First-principles data

Within r2SCAN+rVV10, tetragonal PdCd4 in I4/m, #87 is found to have a formation energy from the elements of -0.21 eV per atom.
orthorhombic BaGa in Cmcm, #63 was studied in r2SCAN+rVV10 (remark: the magnetic order is undecided), where its maximum local magnetic moment equals 0.09 μ_B, its saturation magnetization equals 0.07 T, its magnitude of the spin polarization at the Fermi level equals 11 % and its energy of the lowest non-ferromagnetic order relative to the ferromagnetic state equals 2.7 meV per magnetic atom.
Within r²SCAN, tetragonal LaIr in I4_1md, #109 is found to have a magnetization M of 0.00 Bohr magnetons per atom.
Within r2SCAN+rVV10, monoclinic Mg6ZnAlSbTe7 in Pm, #6 is found to have a calculated density of 4.05 g/cm³, an E_hull (compound itself excluded from the hull) of 25 meV/atom and an E_coh of 3.13 eV per atom.
Within PBEsol, monoclinic Ni2Cu49Ge6 in Cm, #8 is found to have a calculated density of 9.14 g/cm³, an E_hull (compound itself excluded from the hull) of 33 meV/atom and a Fermi-level density of states of 0.32 per eV per atom.
rhombohedral La7AcZr6N14 in R-3, #148 was studied in r²SCAN, where its cell volume per atom equals 15.3 Å^3/atom.
orthorhombic Cs3Zn3As2P in Cmcm, #63 was studied in HSE06, where its calculated E_gap equals 1.13 eV.
Within HSEsol, tetragonal MgAg7BeIn23As16Se16 in P-42m, #111 is found to have a calculated density of 5.66 g/cm³ and an E_hull (compound itself excluded from the hull) of 18 meV/atom.
trigonal Na2Yb2Th5 in P-3m1, #164 was studied in r2SCAN+rVV10, where its cell volume per atom equals 32.8 Å^3/atom.
Within r2SCAN+rVV10, orthorhombic Sr3PbSe4 in Cmcm, #63 is found to have a formation energy from the elements of -1.93 eV per atom.
orthorhombic vanadia in Pnnm, #58 was studied in r²SCAN, where its calculated density equals 3.32 g/cm³, its E_hull (compound itself excluded from the hull) equals 11 meV/atom and its E_coh equals 5.83 eV per atom. When V2O5 (Pmmn) is measured, the density is 3.36 g/cm³ (293 K). When V2O5 (orthorhombic, Pmmn) is measured, the cohesive energy is 3802 kJ/mol (atomization energy at 0 K).
monoclinic GeAs2O7 in P2_1/c, #14 was studied in r2SCAN+rVV10, where its interband spacing to the next-higher band at the electron band edge equals 1.30 eV, its smallest energy separation to the next band among states near the valence band maximum equals 0.00 eV, its hole effective mass in the lightest direction equals 2.95 m0, its largest principal effective mass of holes equals 24.5 m0, its depth of the highest opposite-spin valence state below the valence band maximum equals 0.00 eV and its energy separation between the highest and second-highest valence bands at the VBM k-point equals 0.00 eV.
tetragonal KBa2VO5 in I4/mcm, #140 was studied in r²SCAN, where its bulk modulus B equals 59 GPa.
tetragonal LuTa4Re3Os2 in P4/mmm, #123 was studied in r²SCAN, where its bulk modulus B equals 258 GPa.
Within DD-RSH-CAM with spin-orbit coupling, monoclinic ordered TlInSe0.5S1.5 in C2/c, #15 is found to have a calculated E_gap of 2.22 eV. In the lab, it shows a band gap of 2.18 eV (layered, TlInS2 structural analog, 300 K, optical transmission and reflection).
The (230) face of orthorhombic ordered Hg0.25Zn0.75O in Pmn2_1, #31 was studied in r²SCAN, where its surface energy γ equals 0.88 J m⁻².
cadmium metagermanate perovskite in Pnma, #62 was studied in HSE06, where its calculated minimum direct band gap equals 2.94 eV and its calculated band gap with SOC equals 2.94 eV.
rhombohedral cadmium(II) chloride in R-3m, #166 was studied in r2SCAN+rVV10, where its magnetization M equals 0.00 Bohr magnetons per atom.
Within r²SCAN, the (103) surface of SrAl2C2 in I4/mmm is found to have a surface energy γ of 1.17 J m⁻².
triclinic Hf9TiSnO21 in P-1, #2 was studied in r²SCAN, where its bulk modulus B equals 182 GPa.
Within r²SCAN, orthorhombic aluminium selenide in Imm2, #44 is found to have a magnetization M of 0.00 Bohr magnetons per atom.
Within r²SCAN, the (012) face of triclinic Cu7S4 in P1, #1 (remark: perhaps lowered by a distortion) is found to have a surface energy γ of 0.31 J m⁻².
The (11-20) face of rhombohedral NiCo3Sn6Te6 in R-3, #148 was studied in r²SCAN, where its surface energy γ equals 0.68 J m⁻².
Within r²SCAN, rhombohedral CaMg3Te4 in R-3m, #166 is found to have a calculated E_gap of 2.01 eV.
The (130) surface of RuIrSn8 in C222 was studied in r²SCAN, where its surface energy γ equals 0.81 J m⁻².
Within r²SCAN, HgZr4N3 in P63/mmc (no spin) is found to have a calculated density of 8.58 g/cm³, an E_coh of 6.17 eV per atom and a Fermi-level density of states of 0.421 per eV per atom.
Within r2SCAN+rVV10, monoclinic Li2VO3(OH) in P2_1, #4 is found to have a calculated density of 2.58 g/cm³ and an E_coh of 4.99 eV per atom.
Within r²SCAN, the (10-13) face of hexagonal TlGa3Mo3O11 in P6_3mc, #186 (remark: may be polar) is found to have a surface energy γ of 1.60 J m⁻².
Within r²SCAN, monoclinic BaSiP2 in C2/c, #15 is found to have a cell volume per atom of 24.8 Å^3/atom.
Within r2SCAN+rVV10, tetragonal Sr4AsTe2Br in I4/mmm, #139 is found to have a calculated density of 4.53 g/cm³, an E_hull (compound itself excluded from the hull) of 19 meV/atom and an E_coh of 4.09 eV per atom.
tetragonal ZrFe4P2 in P4_2/mnm, #136 was studied in r²SCAN, where its formation energy E_f of the most favorable swap defect between two different elements equals 4.01 eV.
monoclinic Ir6In3SbS4 in P2/m, #10 was studied in HSE06 (remark: with spin-orbit coupling), where its E_hull (compound itself excluded from the hull) equals 41 meV/atom.